Simulation summary

PET-OMAD-S (machine-learned potential) run on Na3As in Pm-3m finished: average volume per atom = 44.0 A^3/atom [experimental value: Na3As (P63/mmc): volume = 25.17 Å³/atom (diffraction)]
MACE-MPA-0 (machine-learned potential) run on Ga3B4P7 in I-4m2, at 6 GPa finished: average volume per atom = 14.1 A^3/atom
r2SCAN-L run on AuNiO₂ in P6₃/mmc finished: average volume per atom = 11.6 A^3/atom
r2SCAN meta-GGA run on As₂La₃N in Immm finished: average volume per atom = 25.9 A^3/atom
DFT (PBEsol) run on CrHf₂N in P6₃/mmc (remark: not the ground state) finished: average volume per atom = 14.6 A^3/atom
vdW-DF3-opt1 run on AsBaGeRu₂ in I4mm finished: average volume per atom = 20.6 A^3/atom
DFT (PBEsol) run on In3AlP3As in Pmm2 finished: average volume per atom = 24.7 A^3/atom
DFT (PBEsol) run on CaMgSe₂ in P4/mmm finished: average volume per atom = 22.9 A^3/atom
r2SCAN+rVV10 run on AgIn in P6₃/mmc finished: average volume per atom = 22.2 A^3/atom
PET-OMat-S (machine-learned potential) run on Pt₂SrZr in P4/mmm finished: average volume per atom = 22.2 A^3/atom
DFT (PBEsol) run on SnTe in Pnma finished: average volume per atom = 30.1 A^3/atom [experimental value: SnTe (Fm-3m): volume = 31.55 Å³/atom (diffraction)]
vdW-DF run on LiBa2AgBr6 in R3 finished: average volume per atom = 34.4 A^3/atom
optB86b-vdW run on ordered Si₀.₁₂₅Ge₀.₈₇₅ in P4̄m2 finished: average volume per atom = 23.4 A^3/atom
r2SCAN meta-GGA run on Au₂MgSSe₃Si in Cm finished: average volume per atom = 23.8 A^3/atom
HSE06 hybrid DFT run on SbSc₂Se in P4/mmm finished: average volume per atom = 22.8 A^3/atom
PET-OMat-S (machine-learned potential) run on Co₃GaSc₂ in R3̄m, uniaxial [11̄00] strain of +1% finished: average volume per atom = 14.3 A^3/atom
PET-OMat-S (machine-learned potential) run on YV2Ga2 in I4/mmm, at 10 GPa finished: average volume per atom = 16.4 A^3/atom
DFT (PBEsol) run on BaF₆Ti in R3̄m, uniaxial [112̄0] strain of -1.2% finished: average volume per atom = 14.1 A^3/atom
r2SCAN meta-GGA run on C₆Si₅Sn in P3m1 finished: average volume per atom = 11.2 A^3/atom
N12 run on CoIn₂NiSb₂ in R3m, -0.5% isotropic strain within the (101̄0) plane finished: average volume per atom = 19.0 A^3/atom
rev-vdW-DF2 run on F₆SrZr in P312 finished: average volume per atom = 18.7 A^3/atom
r2SCAN+D4 run on Ga₂Se₃ in Cm finished: average volume per atom = 27.0 A^3/atom [experimental value: Ga2Se3 (Cc): volume = 24.56 Å³/atom (diffraction)]
PET-OMAD-S (machine-learned potential) run on In2Ga2BAs5 in I-4m2 finished: average volume per atom = 22.7 A^3/atom
BEEF-vdW run on AgInSn in I4mm finished: average volume per atom = 24.7 A^3/atom